DFT results

BInN2 (P3m1) was studied in SCAN, where its conduction-band effective mass equals 0.19 m0.
Within PBE, CdHgSTe (P2) (+3% biaxial strain in the (100) plane, other dimensions held) is found to have a conduction-band effective mass of 0.20 m0.
Within PBE, SnSi4C5 (I-4m2) (at 10 GPa) is found to have a calculated energy gap of 1.1 eV.
Within PET-OMAD-S (machine-learned potential), Ag9InBi2 intermetallic (P-6m2) is found to have a bulk modulus B of 84 GPa.
TaCo2 (Fd-3m) was studied in SevenNet-0 (machine-learned potential), where its lowest optical phonon frequency at Γ (imaginary shown as negative) equals 57.11 cm⁻¹.
Within MACE-MPA-0 (machine-learned potential), Sb (Pm-3m) is found to have a G_VRH of 24.23 GPa, a polycrystalline Young's modulus (Hill) of 61.93 GPa and an energy per atom referenced to the R-3m structure of 47.74 meV atom⁻¹. In the lab, Sb (R-3m) shows a shear modulus of 19 GPa and a Young's modulus of 78 GPa (293 K).
Within PBEsol, hafnium niobium carbide (Hf5Nb3C8) (P4/mmm) is found to have a cell length a of 3.214 Å, a c lattice constant of 18.18 Å, a mass per unit volume of 11.21 g/cm^3, an average nearest-neighbor distance of 2.245 Å, a shortest bond length from Nb to its first coordination sphere of 2.208 Å and a longest Nb–neighbour distance in the first coordination sphere of 2.273 Å.
Ga2AlP3 (P3m1) (+1.2% uniaxial strain along [1-100]) was studied in GFN1-xTB (tight binding), where its V/N equals 22 Å^3/atom.
Within PBE, WMoN2 (P-3m1) (at 4 GPa) is found to have a V/N of 10 Å^3/atom.
MoFeCo3Cu3 intermetallic (P-4m2) was studied in EAM (force field) (remark: without LO-TO splitting), where its maximum zone-center phonon frequency (no LO-TO splitting) equals 288 cm⁻¹.
HMnO2 (Pnma) was studied in PBE (remark: doubtful: the cell's symmetry or starting geometry may have kept it from a lower structure), where its density of electronic states g(E) within roughly 0.4 eV on either side of the Fermi level equals 0.319 states/eV per atom.
Within PET-OMat-S (machine-learned potential), CdGe2Sb4Sn (Cm) is found to have a formation energy of 0.2 eV atom⁻¹.
Within PBE+D3(BJ), Ge2SiN4 (Cc) (remark: doubtful) is found to have a hole eff. mass (directional harmonic avg.) of 1.311 m0.
Li2Co3NbO8 (P63mc) (+2.4% uniaxial strain along [11-20]) was studied in PBE, where its cell length a equals 5.764 Å, its c lattice constant equals 9.282 Å, its mass per unit volume equals 5.039 g/cm^3, its average nearest-neighbor distance equals 1.893 Å, its shortest bond length from Li to its first coordination sphere equals 1.770 Å and its longest Li–neighbour distance in the first coordination sphere equals 2.027 Å.
LiCuAl2 intermetallic (Fm-3m) was studied in WC, where its V/N equals 14 Å^3/atom.
Within PBE+D3(BJ), HfSeTe (P-6m2) is found to have a mass per unit volume of 8.073 g/cm^3, an average nearest-neighbor distance of 2.789 Å, a cell length a of 3.716 Å, a c lattice constant of 13.24 Å and a ⟨d⟩ from the Hf site to its 6 NNs of 2.789 Å.
Within PBE+D3(BJ), tungsten telluride (WTe2) (Pmn21) (+1% uniaxial strain along [010]) is found to have a density of electronic states g(E) within roughly 0.4 eV on either side of the Fermi level of 0.305 states/eV per atom, a total energy per atom referenced to zero strain of 1.070 meV atom⁻¹ and a uniaxial stress (tension positive) of 1.413 GPa.
Within PBE, Fe (Fm-3m) (remark: doubtful) is found to have a bulk modulus B of 287 GPa. As measured, Fe (phase not stated) has a bulk modulus of 171.1 GPa (120 K).
Within PBE, CuNi3Ag2Sn2 intermetallic (Pmm2) is found to have a calculated energy gap of 0.0 eV.
Within PBE, MoFeNi intermetallic (P21/m) is found to have a calculated gap between occupied and unoccupied bands at the sampled k-points (may overestimate the band gap, reported as 0 below 0.1 eV) of 0.00 eV.
Within PBEsol, indium germanide (InGe) (Pm-3m) is found to have a V/N of 22 Å^3/atom.
AlAsBa2Se6 (P4/mmm) was studied in PBE, where its formation energy equals -0.9 eV atom⁻¹.
L12 NbZn3 (Pm-3m) was studied in PET-OMat-S (machine-learned potential), where its V/N equals 15 Å^3/atom. Measurements on NbZn3 (Pm-3m) find a volume of 15.22 Å³/atom (diffraction).
Hg5S2Se2Te (C222) was studied in PET-OMat-S (machine-learned potential), where its G_VRH equals 14.74 GPa, its polycrystalline Young's modulus (Hill) equals 39.56 GPa, its maximum phonon frequency at Γ (simulation cell) equals 239.1 cm⁻¹, its E − E(Imm2 order, 29% unlike pairs) equals -0.287 meV atom⁻¹, its Poisson's ratio (Hill) equals 0.342 and its longitudinal sound velocity vl (polycrystalline) equals 2.881 km/s.
C15 ZrV2 (Fd-3m) (+1% biaxial strain in the (110) plane) was studied in PBEsol, where its density of electronic states g(E) within roughly 0.2 eV on either side of the Fermi level equals 1.871 states/eV per atom, its total energy per atom referenced to zero strain equals 0.754 meV atom⁻¹ and its avg. in-plane stress (+ = tension) equals 0.632 GPa.
CoAu2AgSn4 intermetallic (P2/m) was studied in PBE, where its net magnetization equals 0.1 μB/atom.
Within BLYP+U, HfO7SiY2 (Cm) is found to have a conduction-band effective mass of 0.50 m0.
Within MACE-MPA-0 (machine-learned potential), CaHfO6SrTi (F-43m) is found to have a V/N of 13 Å^3/atom.
Within r²SCAN, Zn6SSe4Te (P3m1) is found to have a calculated minimum direct band gap of 0.831 eV.
Within PBEsol, sodium vanadium oxide (NaVO2) (C2/m) is found to have a V/N of 10 Å^3/atom.
Within PBEsol, BiGaH2Te2 (Pmm2) (remark: doubtful) is found to have a cell length a of 3.496 Å and a unit-cell parameter b of 4.486 Å.
Within PET-OMat-S (machine-learned potential), a sheet of TaHfSe2S2 is found to have a formation energy of -1.2 eV atom⁻¹.